Calculated properties

cubic ZrB₁₂ (space group Fm3̄m)
functional: DFT (PBEsol)
enthalpy of formation: -0.23 eV/atom

Bi5Sb3Te12 (space group Pm)
functional: PET-OMAD-S (machine-learned potential)
lowest zone-center optical phonon frequency (negative if imaginary): 10.27 cm-1

argutite (GeO₂), Pnnm before geometry optimization
functional: MACE-MPA-0 (machine-learned potential)
remark: doubtful: it includes the strain energy of another functional's geometry
enthalpy of formation: -1.78 eV/atom
experiment: formation enthalpy -580.1 kJ/mol (298.15 K)

rhombohedral ordered Sc₀.₅In₀.₅N (space group R3̄m), -3.6% (0001) biaxial strain
functional: DFT (PBEsol)
total energy per atom referenced to zero strain: 46.77 meV/atom
average in-plane normal stress (+ tensile, − compressive): -18.33 GPa

monoclinic InSc₅GaN₇ (space group Cm)
functional: PET-OMat-S+D3(BJ) (machine-learned potential)
lowest zone-center optical phonon frequency (negative if imaginary): 100.3 cm-1

monoclinic Hf₂Ti₃VN₆ (space group Cm), +1.5% [001] uniaxial strain, lateral dimensions fixed
functional: DFT (PBEsol)
electronic DOS in a window of about ±0.4 eV centered on the Fermi energy: 0.409 states/eV per atom
total energy per atom referenced to zero strain: 3.439 meV/atom
tension-positive uniaxial stress: 7.291 GPa

baddeleyite-type HfO₂, -1% strain applied along the [001] axis
functional: DFT (PBEsol)
d_max from Hf to its first coordination shell: 2.207 Å
average transverse strain: 0.197 %

Sc2Se2Te, sheet
functional: HSEsol
electron affinity (EA): 4.38 eV

MnPSe3, sheet
functional: DFT (PBEsol)
electronic DOS in a window of about ±0.2 eV centered on the Fermi energy: 0.596 states/eV per atom
spin polarization near E_F: -61.97 %
maximum spin magnetic moment on a single atom: 1.803 μB

rhombohedral In₂GaAlO₆ (space group R3)
functional: GW (G0W0@PBE)
calculated direct gap E_g,dir: 3.864 eV

trigonal MgHgZnTe₃ (space group P3m1), biaxially strained by -4.5% in the (0001) plane, cell otherwise fixed
functional: DFT (PBE)
lowest zone-center optical phonon frequency (negative if imaginary): 16.94 cm-1

rhombohedral Hf₃Si₃N₈ (space group R3), +0.5% strain applied along the [11̄00] axis
functional: CHGNet 0.3.0 (machine-learned potential)
total energy per atom referenced to zero strain: 0.211 meV/atom
tension-positive uniaxial stress: 1.080 GPa

orthorhombic PdSi
functional: revTPSS
remark: doubtful: it includes the strain energy of another functional's geometry
enthalpy of formation: -0.59 eV/atom
experiment: formation enthalpy -57.8 kJ/mol

cubic ZnPt (space group Pm3̄m)
functional: DFT (LDA)
electronic DOS in a window of about ±0.2 eV centered on the Fermi energy: 0.450 states/eV per atom

monoclinic BiSbSTe₂ (space group Pm)
functional: DFT (PBE)
calculated band gap: 0.25 eV

orthorhombic MnFe₂ (space group Cmme), +0.8% (100) biaxial strain
functional: MEAM (force field)
total energy per atom referenced to zero strain: 0.904 meV/atom
average in-plane normal stress (+ tensile, − compressive): 1.503 GPa

InGa2AlO6 (space group R3), R3 order with 100% unlike pairs
functional: PBE0@PBE
calculated band gap: 4.68 eV

LuCo3P2 (space group P6/mmm)
functional: DFT (r2SCAN)
electronic DOS in a window of about ±0.2 eV centered on the Fermi energy: 0.517 states/eV per atom
maximum spin magnetic moment on a single atom: 0.121 μB

tetragonal Si₂GeC (space group P4̄m2), +1.6% strain applied along the [110] axis
functional: DFT (PBE)
electronic DOS in a window of about ±0.2 eV centered on the Fermi energy: 0.181 states/eV per atom
Fermi-surface average of v_F: 4.686 10⁵ m/s
total energy per atom referenced to zero strain: 1.779 meV/atom
tension-positive uniaxial stress: 2.271 GPa

InAlP2 (space group P-4m2), -1% uniaxial strain along [001]
functional: revPBE+D3(BJ)
cell volume per atom: 22.2 A^3/atom

wurtzite SiC, -0.75% strain applied along the [112̄0] axis
functional: HSE06@PBE
calculated band gap: 3.13 eV
experiment: unstrained SiC (2H, P63mc): band gap 3.2 eV

rhombohedral BaZrO₂ (space group R3m), -2% strain applied along the [0001] axis
functional: rev-vdW-DF2
remark: doubtful
electronic DOS in a window of about ±0.2 eV centered on the Fermi energy: 0.343 states/eV per atom

Ga2AlAs3 (space group Imm2), +0.75% biaxial strain in the (001) plane
functional: GFN1-xTB (tight binding)
total energy per atom referenced to zero strain: 0.644 meV/atom
average in-plane normal stress (+ tensile, − compressive): 0.596 GPa

tetragonal Cd₂AgSn₂ (space group I4₁/amd)
functional: revTPSS
remark: doubtful: it includes the strain energy of another functional's geometry
enthalpy of formation: 0.05 eV/atom

hexagonal ordered Ge₁.₅Si₁.₅N₄ (space group P6̄)
functional: optB88-vdW
conduction-band effective mass: 0.36 m_e

trigonal ordered W₀.₅Mo₀.₅Al₅ (space group P312)
functional: MACE-MPA-0 (machine-learned potential)
elastic stiffness c44: 76.74 GPa

hexagonal-diamond Ge, -0.8% (101̄0) biaxial strain
functional: DFT (LDA)
remark: doubtful: the k-mesh, or the interpolation on it, may be too coarse
lowest zone-center optical phonon frequency (negative if imaginary): 46.21 cm-1

rhombohedral HfSiCN (space group R3m)
functional: DFT (PBEsol)
lowest zone-center optical phonon frequency (negative if imaginary): 176.9 cm-1

tetragonal KLaRu₂S₆ (space group P4/mmm)
functional: vdW-DF-cx
remark: doubtful: it includes the strain energy of another functional's geometry
enthalpy of formation: -0.95 eV/atom

monoclinic Sb₄OSe₄Te (space group Cm), -0.5% (100) biaxial strain
functional: SevenNet-0+D3(BJ) (machine-learned potential)
cell volume per atom: 26.6 A^3/atom

WTe2, sheet, -0.75% biaxial strain in its plane
functional: DFT (LDA)
electron affinity (EA): 3.65 eV

2H-MoTe₂ (space group P6₃/mmc), +3% (0001) biaxial strain
functional: DFT (LDA)
lowest zone-center optical phonon frequency (negative if imaginary): 25.07 cm-1